| formula | symmetry | case | theory | V/N [Å³ per atom] | expt. |
|---|---|---|---|---|---|
| AgPo2Br | P21/c | - | r2SCAN+rVV10 | 32.4 | - |
| orthorhombic VPbO3Cl | Pnma | - | r2SCAN+rVV10 | 15.6 | - |
| tetragonal Al8Re4La | I4/mmm | - | r2SCAN meta-GGA | 16.6 | - |
| orthorhombic BiNbTa2 | Pmm2 | no spin | r2SCAN+rVV10 | 21.8 | - |
| orthorhombic Zn4Cu5Ni2 | Immm | - | r2SCAN meta-GGA | 11.8 | - |
| Ba2Ni2Ga3Si | Cm | - | r2SCAN meta-GGA | 21.5 | - |
| tetragonal Na3SbS4 | P-421c | - | r2SCAN meta-GGA | 23.3 | volume = 23.39 Å³/atom (diffraction) |
| orthorhombic WTaSi4 | Cmmm | - | r2SCAN meta-GGA | 13.9 | - |
| Mg2OsH6 | Fm-3m | - | r2SCAN meta-GGA | 8.2 | - |
| Pt6In2Ga2B | R-3m | - | r2SCAN meta-GGA | 17.1 | - |
| tetragonal PdCs2Br4 | P4/mmm | - | r2SCAN+rVV10 | 40.7 | - |
| ThOSe | P4/nmm | - | r2SCAN+rVV10 | 19.0 | volume = 18.88 Å³/atom (100 K, diffraction) |
| monoclinic BiPt2Mg2Sb | P21/m | - | r2SCAN meta-GGA | 21.2 | - |
| tetragonal Ru2SrAs2 | I4/mmm | - | GGA-PBE | 20.1 | - |
| tetragonal Pd4Eu2As3 | I-4m2 | - | r2SCAN meta-GGA | 20.2 | - |
| takedaite (Ca3B2O6) | - | - | r2SCAN meta-GGA | 11.5 | volume = 11.59 Å³/atom (diffraction) |
| NaCa2Cu2Si2 | Immm | - | r2SCAN meta-GGA | 22.8 | - |
| scheelite-type TcKO4 | - | - | r2SCAN meta-GGA | 16.8 | volume = 16.99 Å³/atom (diffraction) |
| rhombohedral Cu13Y2Sr2 | R-3m | - | GGA-PBE | 20.2 | - |
| rhombohedral ScTlF6 | R-3 | - | optB86b-vdW | 14.9 | - |
| Ba3Te4I2 | C2/c | - | r2SCAN+rVV10 | 41.7 | - |
| BiSbBr6 | R3 | - | optB86b-vdW | 34.3 | - |
| tetragonal YHSe | P4/nmm | no spin | r2SCAN+rVV10 | 16.7 | - |
| MgZrIr2Sb2 | I-42d | - | r2SCAN meta-GGA | 20.8 | - |